First-principles data

formula & symmetry & case & theory & result & experimental value \\
\hline
Ag2In2Te3S & C2 & - & DFT-HSE06 & computed band gap 1.1 eV & - \\
rhombohedral potassium tetrafluoromanganate(III) (KMnF₄) & R3̄ & - & DFT-PBE & volume 16 Å³ per atom & KMnF4 (P21/c): volume = 14.15 Å³/atom (293 K, diffraction) \\
1T-vanadium ditelluride & P3̄m1 & - & DFT-PBEsol & volume 24 Å³ per atom & VTe2 (C2/m): volume = 24.47 Å³/atom (diffraction) \\
LiMg2PS & P3m1 & - & DFT-r2SCAN & formation energy -1.2 eV per atom & - \\
monoclinic LiCr₂F₆ & Pc & transition: Curie & r2SCAN fit to orders, mean field & mean-field Curie temperature by the fit to orders 166 K & - \\
monoclinic Cs₄Cu₃F₁₀ & C2 & - & DFT-r2SCAN & volume 18 Å³ per atom & Cs4Cu3F10 (P-1): volume = 18.43 Å³/atom (diffraction) \\
antifluorite diberyllium boride & Fm3̄m & - & DFT-r2SCAN & density 2.01 g/cm³; cohesive energy 4.54 eV/atom; states at Fermi level 0.24 per eV per atom & density = 1.9 g/cm³ (X-ray density) \\
triclinic iron(III) oxide (Fe₂O₃) & P1̄ & - & r2SCAN+U & largest atomic moment 3.99 μB; magnetisation 0.00 T; lead of parallel spins over the best other order -194 meV per magnetic atom & Fe2O3 (α, R-3c): ordered moment = 4.9 μB (for Fe, 4.2 K); Fe2O3 (γ (maghemite)): saturation magnetisation = 0.524 T \\
BaGd3O4N & Cmc21 & - & DFT-PBE & net magnetic moment 0.0 μB per atom & - \\
tetragonal Cu₂CdO₂ & P4₁2₁2 & - & DFT-HSE06 & net magnetic moment 0.0 μB per atom & - \\
rhombohedral Na₂LiAlF₆ & R3̄ & - & DFT-r2SCAN & electronic permittivity by r2SCAN 1.90 & - \\
NaHfTaWO8 & I-4 & - & DFT-r2SCAN & electronic permittivity by r2SCAN 4.38 & - \\